Simulation summary

Formula; Space group; Case; measured; Functional; Mean atomic volume [Å3/atom]
HfTa3; P-6m2; -; -; RPBE; 19.8
Ni4AgAuSn2; P4/mmm; -1.5% biaxial strain in the (001) plane; -; MACE-MPA-0 (machine-learned potential); 14.7
RuCuAl12; Amm2, orthorhombic; at 10 GPa; -; DFT-PBEsol; 14.4
ZrPtS4; P2/m, monoclinic; (100) biaxial strain, ε = -3%; -; SevenNet-l3i5+D3(BJ) (machine-learned potential); 18.7
hR3-calcium disilicide; -; (0001) biaxial strain, ε = -2.4%; unstrained CaSi2 (P-3m1): volume 22.25 Å³/atom (diffraction); DFT-PBEsol; 21.0
K2CuGaF6; Fm-3m, cubic; at 3 GPa; -; PET-OMat-S (machine-learned potential); 13.8
Ga6Al2NP7; Pm; +0.8% biaxial strain in the (100) plane; -; GFN1-xTB (tight binding); 21.2
IrPt2CuAl2; P-4m2, tetragonal; -; -; revPBE; 17.5
A15 V3Sn; Pm-3n; -; volume 15.39 Å³/atom (diffraction); PET-OMAD-S (machine-learned potential); 14.7
Cd4SSeTe2; P3m1, trigonal; 40% unlike-species pairs, P3m1 ordering; -; Stillinger-Weber (force field); 29.9
In2Ga3Al3N8; Cm; -; -; DFT-PBE; 12.3
CoNi3Al4; P4/mmm, tetragonal; at 1.5 GPa; -; SevenNet-0 (machine-learned potential); 11.8
Nb2FeCo3; P6_3/mmc, hexagonal; -; -; PET-OMat-S (machine-learned potential); 12.8
IrO2; Pa-3; -; IrO2 (P42/mnm): volume 10.68 Å³/atom (diffraction); SevenNet-0 (machine-learned potential); 10.0
InGaAsBi; Pmm2, orthorhombic; (100) biaxial strain, ε = +2.4%; -; PET-MAD-S 1.6 (machine-learned potential); 30.9
KLaHf2O6; Pmm2, orthorhombic; -; -; SevenNet-l3i5 (machine-learned potential); 14.1
BaSr2Ti3O9; Cmmm, orthorhombic; -; -; DFT-PBE; 12.5
Sc2Ga3AlN6; P2/m; -; -; SevenNet-l3i5 (machine-learned potential); 10.2
2H-tungsten disulfide; -; at 0.5 GPa; WS2 (P63/mmc) at ambient pressure: volume 17.68 Å³/atom (diffraction); rev-vdW-DF2; 17.8
Au; I4/mmm; -; Au (Fm-3m): volume 16.88 Å³/atom (293 K, diffraction); DFT-r2SCAN; 18.0
Pt2LiZn; P4/mmm; -; -; PET-OMAD-S (machine-learned potential); 13.1
CdZnS2; R3m, rhombohedral; -; -; LDA+U; 21.2
silicon carbide; P6_3/mmc, hexagonal; -; SiC (24-layer polytype, R3m): volume 10.37 Å³/atom (diffraction); MACE-MPA-0 (machine-learned potential); 9.1
CsNaPb2I6; P4/mmm; -; -; DFT-PBEsol; 48.6